Computed values

At the r2SCAN meta-GGA level, trigonal Pt7Ca2Si12 (P-3) shows a volume per atom of 16.2 Å³ per atom.
At the r2SCAN meta-GGA level, Ti5VAu2 (P-4m2) shows a volume per atom of 16.2 Å³ per atom.
In experiments on C8HCsN4O2 (P-1), the volume is 14.87 Å³/atom (295 K, diffraction). At the r²SCAN+rVV10 level, triclinic C8HCsN4O2 (P-1) shows a volume per atom of 14.2 Å³ per atom.
According to r²SCAN+rVV10, orthorhombic CuGdSrTe2S (Cmcm) has a volume per atom of 26.4 Å³ per atom.
As measured, C3H5BrN2O (P21/c) has a volume of 11.36 Å³/atom (173 K, diffraction). At the r²SCAN+rVV10 level, monoclinic C3H5BrN2O (P21/c) shows a volume per atom of 10.9 Å³ per atom.
At the r²SCAN+rVV10 level, monoclinic C7H6N4O2 (P21/c) shows a volume per atom of 8.9 Å³ per atom.
At the r²SCAN+rVV10 level, Ba9Sb3N2 (P-3m1) shows a volume per atom of 34.8 Å³ per atom.
According to r²SCAN+rVV10, orthorhombic AgCeRbSe3 (Cmcm) has a volume per atom of 28.6 Å³ per atom.
At the r²SCAN+rVV10 level, triclinic C16H15N3O5 (P-1) shows a volume per atom of 9.4 Å³ per atom.
According to r2SCAN meta-GGA, BaSn2BrF5 (P4/nmm) has a volume per atom of 18.3 Å³ per atom.
At the r2SCAN meta-GGA level, orthorhombic CoCr2B2 (Immm) shows a volume per atom of 8.8 Å³ per atom.
At the r²SCAN+rVV10 level, monoclinic Pt2MnSe6 (C2/m) shows a volume per atom of 22.4 Å³ per atom.
At the r²SCAN+rVV10 level, tetragonal BeLi2SiTe4 (I-4) shows a volume per atom of 27.1 Å³ per atom.
According to r2SCAN meta-GGA, cubic Cd23Th6 (Fm-3m) has a volume per atom of 23.8 Å³ per atom.
At the r²SCAN+rVV10 level, triclinic Al2HgTeSe3 (P1) shows a volume per atom of 27.2 Å³ per atom.
At the r2SCAN meta-GGA level, trigonal GaCd2Ca3 (P-3m1) shows a volume per atom of 26.6 Å³ per atom.
According to r²SCAN+U+rVV10, monoclinic UFeCl6 (C2/m) has a volume per atom of 26.0 Å³ per atom.
At the r2SCAN meta-GGA level, orthorhombic ordered Sr1.5Ca1.5Pd2 (Amm2) shows a volume per atom of 27.6 Å³ per atom.
According to r2SCAN meta-GGA, Ca2PdCu3Ga4 (P-4m2) has a volume per atom of 17.7 Å³ per atom.
At the r2SCAN meta-GGA level, rhombohedral Sn2CuPd4Sr (R-3m) shows a volume per atom of 19.5 Å³ per atom.
At the r²SCAN+rVV10 level, rhombohedral InK4I5 (R-3m) shows a volume per atom of 42.7 Å³ per atom.
According to r2SCAN meta-GGA, TiMo2 (Fmmm) has a volume per atom of 15.8 Å³ per atom.
According to r2SCAN meta-GGA, Hf3Ni2RhAl3 (P-62m) has a volume per atom of 16.0 Å³ per atom.
At the r²SCAN+U level, Rb4Np3PuO12 (C2/m) shows a volume per atom of 16.2 Å³ per atom.